First-principles data

BaSrH2I2 [No. 99] was studied in HSE, where its calculated smallest direct gap equals 3.85 eV. Within r²SCAN, CdBe(SCN)4 [C2] is found to have a calculated smallest direct gap of 4.27 eV. As measured, SiO2 (P42/mnm) has an optical gap of 8.75 eV (single crystal, 290 K, optical absorption threshold). Within HSE, SiO2 [No. 33] is found to have a calculated smallest direct gap of 7.59 eV. Within HSE, Tl2HfF6 [F-43m] is found to have a calculated smallest direct gap of 5.22 eV. Within HSE, Ba2Mg2WSb2O12 [No. 12] is found to have a calculated smallest direct gap of 4.30 eV. Sb3S4Cl [No. 11] was studied in HSE, where its calculated smallest direct gap equals 1.81 eV and its bandgap calculated with spin–orbit coupling (SOC) equals 1.72 eV. TaO2(ClO2) [No. 9] was studied in r²SCAN+rVV10, where its calculated smallest direct gap equals 3.05 eV. Within r²SCAN, OsAsP [P2/m] is found to have a calculated smallest direct gap of 1.07 eV. Within HSE, AcBO3 [R3m] is found to have a calculated smallest direct gap of 6.16 eV. InTeI [No. 160] was studied in HSE, where its calculated smallest direct gap equals 1.84 eV. Within HSE, SmBiV2O8 [No. 119] (remark: 4f levels left out) is found to have a calculated smallest direct gap of 4.57 eV. Within HSE, IrPS [No. 29] is found to have a calculated smallest direct gap of 3.33 eV. Lu(SeO3)F [No. 11] was studied in HSE, where its calculated smallest direct gap equals 5.42 eV. Within HSE, BaSi2B2O8 [P-3] is found to have a calculated smallest direct gap of 7.14 eV. Measurements on YTaO4 (P2/c) find a band gap of 5.1 eV (powder, absorption edge and luminescence excitation). Measurements on YTaO4 (C2/c) find an optical gap of 5.0 eV (single crystal, absorption edge from Tauc plots of polarized transmittance). Measurements on YTaO4 (M' monoclinic, P2/c) find a density of 7.55 g/cm³ (lightly doped phosphor). Within HSE, M'-YTaO4 [P2/c] is found to have a calculated smallest direct gap of 6.15 eV, a bandgap calculated with spin–orbit coupling (SOC) of 5.74 eV, a D_calc of 7.53 g/cc and a decomposition energy (negative if stable) of -61 meV atom⁻¹. Sn2TeI2 [No. 166] was studied in HSE, where its calculated smallest direct gap equals 1.24 eV.